| compound | symmetry | system | functional | remark | result | experimental value |
|---|---|---|---|---|---|---|
| Ni₃Fe₂ | R3̄m | (101̄1) surface, 8.5 Å thin film | PBEsol | - | total magnetic moment per atom 1.45 μB per atom | - |
| tetragonal InTlSe₂ | - | (101) surface, 10.4 Å thin film | HSE06@PBE | - | EA 3.29 eV | - |
| ReMo₃S₈ | Imm2 | neutral Mo vacancy defect (Vac_Mo) (site 1 of 2), periodic cell with 24 atoms | optB88-vdW | - | D(E) averaged from about 0.4 eV below to about 0.4 eV above EF 0.464 states/eV per atom | - |
| Au₅Cu₃ | I4/mmm | neutral Cu vacancy defect (Vac_Cu) (next to 10 Au and 2 Cu), periodic cell with 32 atoms | PBEsol | - | average outward displacement of the defect's nearest neighbors -0.014 Å; largest atomic shift in the host crystal 0.023 Å | - |
| PtPd₃Te₄ | P3̄m1 | (101̄0) surface, 3.6 Å thin film | r2SCAN | doubtful: it includes the strain energy of another functional's geometry | surface energy σ 0.32 J m-2 | - |
| HfSnO4 | Cmmm | (100) surface, 10.2 Å film | HSE06@PBE | - | IP 8.52 eV | - |
| Au2O | Pn-3m | neutral Au vacancy, 24-atom cell, Au-rich | MS2 | doubtful: it includes the strain energy of another functional's geometry | formation energy -0.72 eV | - |
| ordered NbSe₁.₂₅S₀.₇₅ | - | 2D slab | rSCAN | - | D(E) averaged from about 0.4 eV below to about 0.4 eV above EF 0.611 states/eV per atom | - |
| GeSSe | P2/m | - | PBE+D3(BJ) | - | lattice constant a 5.881 Å; unit-cell parameter b 3.508 Å; length of lattice vector c 6.072 Å; ρ_calc 4.869 g/cm3; mean NN distance 2.474 Å; ∠(a, c) of the conventional cell 90.55 deg | GeSSe (β): density 3.6 g/cm³ (phase obtained by shock compression) |
| rock-salt PbTe | - | (001) surface, 9.7 Å thin film | HSEsol | - | calculated smallest valence-to-conduction band gap at the same k-point 1.171 eV | bulk PbTe (rocksalt, Fm-3m): smallest direct gap 0.32 eV (300 K, direct) |
| InSe | R3m | 2D slab, layer count 2 | PBE+D3(BJ) | - | EA 4.56 eV | InSe (layered, R3m): electron affinity 4.45 eV (few layers) |
| Fe4SeTe3 | Amm2 | sheet, 1 layer | PBE+D3(BJ) | - | total magnetic moment per atom 0.95 μB per atom | - |
| CuO | P4₂/mmc | (101) surface, 10.1 Å thin film | r²SCAN+D3(BJ) | - | D(E) averaged from about 0.2 eV below to about 0.2 eV above EF 0.570 states/eV per atom | - |
| ordered Sb₂Se₁.₅Te₁.₅ | C2/m | 2D slab, layer count 2 | PBE+D3(BJ) | - | calculated VBM–CBM gap 0.30 eV | bulk Sb2Se1.5Te1.5 (alloy): optical gap 0.09 eV (optical properties) |
| TiKS₂ | R3̄m | (112̄0) surface, 5.5 Å thin film | PBE | - | mean NN distance 2.575 Å; film thickness (nucleus to nucleus) 4.741 Å; shortest interatomic distance 2.336 Å | - |
| L10 PdNi | P4/mmm | - | PBE | - | cell volume per atom 13.2 Å3/atom | - |
| Ti | - | (112̄0)-cut slab, with a thickness of about 7 Å | optB86b-vdW | doubtful | D(E) averaged from about 0.2 eV below to about 0.2 eV above EF 1.095 states/eV per atom | - |
| ZrHf₃Se₃STe₄ | Cm | - | LDA | doubtful: it includes the strain energy of another functional's geometry | Hf₃ZrSe₄Te₄–Hf₃ZrS₄Te₄ mixing energy (Cm endmembers as reference) 0.814 meV atom⁻¹ | - |
| Al₅ScN₆ | R3 | - | HSE06 | - | calculated largest energy gap near the Fermi level 5.268 eV; calculated occupied-unoccupied gap 5.268 eV | - |
| ZrTiO4 | Pmn21 | (100) surface, 5.8 Å film | PBEsol | - | EA 3.47 eV | - |
| ScInN2 | C2 | - | PBE | - | E_form -0.75 eV/atom | - |
| RhHfGe | P6̄2m | - | PBEsol | - | E_form -0.92 eV/atom | - |
| stishovite (SiO₂) | P4₂/mnm | (110) surface, 11.8 Å thin film | PET-MAD-S 1.6 (machine-learned potential) | - | surface energy σ 1.33 J m-2 | SiO2 (phase not stated): mean surface energy 0.287 J/m² (surface free energy in vacuo) |
| InMg₂ | P6̄2m | Au replacing Mg (Au_Mg) (12-fold site), 16.7% Au substitution | PBEsol | - | lattice constant a 8.233 Å; length of lattice vector c 3.299 Å; doped-site bond distance d_avg, averaged over the 12 nearest neighbours 3.032 Å; volumetric strain based on volume per atom -4.144 % | - |
| CrBr₂ | C2/m | 2D slab, 1 ML | r²SCAN+rVV10 | not the ground state | energy of cleavage 0.20 J m-2 | - |
| wurtzite GaAs | P63mc | Pb substituting for Ga, 1 in 24 | r²SCANh | doubtful: the step to a band edge, which was taken from another method's bands, may not hold here | calculated largest energy gap near the Fermi level 0.602 eV; calculated occupied-unoccupied gap 0.000 eV | undoped GaAs (zincblende, F-43m): band gap 1.43 eV |
| AlFeF₅ | Immm | (100) surface, 9.0 Å thin film | SevenNet-l3i5 (machine-learned potential) | - | surface energy σ 0.62 J m-2 | - |
| WTaSi₄ | Cmmm | - | PBEsol | - | lattice constant a 4.574 Å; unit-cell parameter b 7.978 Å; length of lattice vector c 4.575 Å | - |
| tetragonal VLaO₄ | I4₁/amd | (110) surface, 10.5 Å thin film | r²SCAN+rVV10 | doubtful: it includes the strain energy of another functional's geometry | surface energy σ 0.90 J m-2 | - |
| ordered In₀.₅Al₀.₅N | Pmc2₁ | - | PBE0@PBE | - | calculated VBM–CBM gap 2.99 eV | In0.5Al0.5N (alloy, wurtzite, P63mc): optical gap 2.56 eV (film, sputtered on sapphire, degenerate n-type 10^20-10^21 cm-3, Burstein-Moss shifted) |
| In2PSb | P-4m2 | neutral P-on-Sb antisite, 32-atom cell | HSE06 | - | calculated largest energy gap near the Fermi level 0.379 eV; calculated occupied-unoccupied gap 0.379 eV | - |
| CuPtS₂ | P4/mmm | - | r2SCAN | doubtful | D(E) averaged from about 0.4 eV below to about 0.4 eV above EF 0.522 states/eV per atom | - |